First-principles data

Crystal  Symmetry  Case  Theory  Remark  Result  measured
In2GeSiO7  Cm  -  revPBE  doubtful  directionally averaged hole effective mass (harmonic mean) 2.474 m_0  -
TiMoAl4 intermetallic  F222  -  DFT-PBE  -  ρ_calc 4.352 g/cm^3; average nearest-neighbor distance 2.693 Å; lattice parameter a 5.029 Å; lattice parameter b 8.366 Å; unit-cell edge length c 9.131 Å; average Mo-site bond length (10 nearest neighbors) 2.784 Å  -
NaLaZr2O6  P4/mmm  at 12 GPa  DFT-PBE  -  theoretical E_gap 3.32 eV  -
CuI (copper iodide)  -  isolated sheet  DFT (LDA)  -  conduction band minimum below the vacuum level 2.78 eV  -
YInN2 (yttrium indium nitride)  Cm  +1.2% (010) biaxial strain  PET-MAD-S 1.6+D3(BJ) (machine-learned potential)  -  cell volume per atom 13.6 Å³/atom  -
RuNiCuAl3  P3m1  -  MACE-MPA-0 (machine-learned potential)  -  elastic stiffness coefficient c44 46.50 GPa; Poisson's ratio ν_H in the Hill approximation 0.341; longitudinal sound velocity v_l (polycrystalline) 6.099 km/s; transverse wave speed c_T in a polycrystalline solid 2.997 km/s; Debye characteristic temperature from elastic data 426.7 K  -
TlInP2 (thallium indium phosphide)  R3m  +1% (11-20) biaxial strain  DFT-PBE  -  (11-20) out-of-plane strain -0.625 %  -
Si3Se2O4  C2  -  HSE06@PBE  -  theoretical E_gap 3.63 eV  -
Sc2CaSnO6 (scandium calcium tin oxide)  R3  -  hybrid DFT (HSE06)  -  theoretical E_gap 5.02 eV  -
Ga2AlAs3 (gallium aluminum arsenide)  P3m1  uniaxially strained by +2% along [11-20], zero transverse strain  hybrid DFT (HSE06)  -  theoretical E_gap 1.38 eV  -
PX-phase PbTiO3  -  +2% [110] uniaxial strain  optB88-vdW  -  energy difference ΔE with respect to the unstrained lattice 1.534 meV/atom; axial stress under uniaxial loading (tensile positive) 1.712 GPa  -
chalcopyrite AgInTe2  -  -  DFT-PBE  doubtful: the gap is so narrow that the bands may be crossed or inverted  theoretical E_gap 0.05 eV  band gap 0.95 eV (300 K, thermal gap)
AlNbN2Br2  Pm  -0.5% (100) biaxial strain  PBE+D3(BJ)  -  cell volume per atom 17.1 Å³/atom  -
InScAl2N4  P3m1  -  DFT-PBE  -  directionally averaged hole effective mass (harmonic mean) 0.851 m_0; Hill-averaged shear modulus G_H 66.46 GPa; VRH Young's modulus 174.4 GPa; elastic stiffness coefficient c11 256.1 GPa; elastic stiffness coefficient c12 105.7 GPa  -
CdHgSSe  R3m  -  PET-MAD-S 1.6 (machine-learned potential)  without LO-TO splitting  highest phonon wavenumber at q = 0 (without LO–TO splitting) 254 1/cm  -
Pb2SnTiO6 (lead tin titanium oxide)  I4/m  +1% (100) biaxial strain  DFT-PBE  -  energy difference ΔE with respect to the unstrained lattice 1.995 meV/atom; average in-plane stress (σ_xx + σ_yy)/2 (tensile > 0) 2.619 GPa  -
Mg2TiSiO6  R3  -  rigid-ion Morse (force field)  -  bulk modulus B 177 GPa  -
PbSnO3 (lead tin oxide)  R3c  -  DFT-PBEsol  -  heat of formation -1.47 eV/atom  -
ZrTaWN3  P3m1  at 10 GPa  DFT (r2SCAN)  -  theoretical E_gap 0.00 eV  -
CaCdAsBr  P-6m2  fixed CaCdAsCl cell  MACE-MPA-0 (machine-learned potential)  -  elastic stiffness coefficient c44 8.02 GPa; Poisson's ratio ν_H in the Hill approximation 0.440  -
cubic BaZrO3  Pm-3m  +2.4% biaxial strain in the (110) plane  DFT-PBE  -  average high-frequency dielectric constant 4.885; directionally averaged long-wavelength refractive index 2.210; lowest zone-centre optic mode frequency (negative when imaginary) 27.36 1/cm  unstrained BaZrO3 (Pm-3m): electronic permittivity 4
Bi3Ge  Cm  on the lattice of Bi3Sb  AM05  -  density of states within about 0.2 eV of the Fermi energy 0.596 states/eV per atom  -
CdSbS2Br  C2/m  uniaxially strained by +3% along [100], zero transverse strain  DFT (r2SCAN)  -  lowest zone-centre optic mode frequency (negative when imaginary) 29.87 1/cm; average high-frequency dielectric constant 6.996; directionally averaged long-wavelength refractive index 2.645  -
SnGeO2  Cm  -  rev-vdW-DF2  -  cell volume per atom 16.6 Å³/atom  -
Mg3ZnO4 (magnesium zinc oxide)  C2/m  +1.5% (001) biaxial strain  DFT-PBE  -  longest Mg bond length in the first coordination shell 2.164 Å; (001) out-of-plane strain -0.975 %  -
WMoS4 (tungsten molybdenum sulfide)  P-3m1  +1.5% (0001) biaxial strain  PBE+D3(BJ)  -  energy difference ΔE with respect to the unstrained lattice 6.581 meV/atom; average in-plane stress (σ_xx + σ_yy)/2 (tensile > 0) 4.170 GPa  -
FeAs (iron arsenide)  P63/mmc  starting from the P63/mmc structure  DFT-PBE  -  theoretical E_gap 0.00 eV  FeAs (Pnma): band gap 0 eV (metallic, no gap)
K3PS4  I-42m  -  PET-MAD-S 1.6+D3(BJ) (machine-learned potential)  -  heat of formation -1.12 eV/atom  -
Hg2SO4  P2/c  -3% (001) biaxial strain, out-of-plane dimension fixed  vdW-DF2  -  directionally averaged hole effective mass (harmonic mean) 0.460 m_0; energy difference ΔE with respect to the unstrained lattice 11.43 meV/atom; average in-plane stress (σ_xx + σ_yy)/2 (tensile > 0) -3.539 GPa  -
HfZrVSe6 (hafnium zirconium vanadium selenide)  -  isolated sheet  hybrid DFT (HSE06)  doubtful: the k-mesh, or the interpolation on it, may be too coarse  net magnetization 0.16 μB/atom  -
Ni2InSb (nickel indium antimonide)  Immm  P = 8 GPa  WC  -  density of states within about 0.2 eV of the Fermi energy 0.516 states/eV per atom; mean Fermi velocity ⟨v_F⟩ 4.724 10⁵ m/s  -
1T-CrSe2  -  -1.5% (0001) biaxial strain  rev-vdW-DF2  -  cell volume per atom 19.5 Å³/atom  -